TM gives RuPd3 in Pm-3m (on the lattice of FePd3) a near-Fermi-level density of states (DOS, window half-width ≈ 0.2 eV) of 1.485 states/eV per atom.
DFT-PBEsol gives orthorhombic NiNbSi in Imma, orthorhombic a near-Fermi-level density of states (DOS, window half-width ≈ 0.2 eV) of 0.668 states/eV per atom.
DFT-PBEsol predicts that tetragonal Al₃NiPt₂ in P4/mmm, tetragonal has a near-Fermi-level density of states (DOS, window half-width ≈ 0.2 eV) of 0.354 states/eV per atom.
DFT-r2SCAN gives hexagonal SnNi₃ in P6₃/mmc, hexagonal (under an applied pressure of 8 GPa) a near-Fermi-level density of states (DOS, window half-width ≈ 0.2 eV) of 0.528 states/eV per atom.
DFT-r2SCAN gives monoclinic V₂HfTe₄ in C2/m, monoclinic (remark: not the ground state) a near-Fermi-level density of states (DOS, window half-width ≈ 0.2 eV) of 0.424 states/eV per atom, a spin polarisation of the electronic states near the Fermi level of 18.73 % and a max. atomic spin moment m_s of 2.347 μB.
DFT-r2SCAN predicts that tetragonal Cu₄KS₃ in P4/mmm, tetragonal (under biaxial strain of -1% in the (001) plane) has a near-Fermi-level density of states (DOS, window half-width ≈ 0.2 eV) of 0.464 states/eV per atom.
As measured, MnPt (P4/mmm) has an ordered moment of 4.3 μB (powder, for Mn, 295 K, neutron diffraction). DFT-r2SCAN predicts that MnPt in Amm2 (remark: not the ground state) has a near-Fermi-level density of states (DOS, window half-width ≈ 0.2 eV) of 0.560 states/eV per atom, a spin polarisation of the electronic states near the Fermi level of -37.57 % and a max. atomic spin moment m_s of 4.077 μB.
DFT-PBEsol predicts that TaAsTe in Immm has a near-Fermi-level density of states (DOS, window half-width ≈ 0.2 eV) of 0.517 states/eV per atom.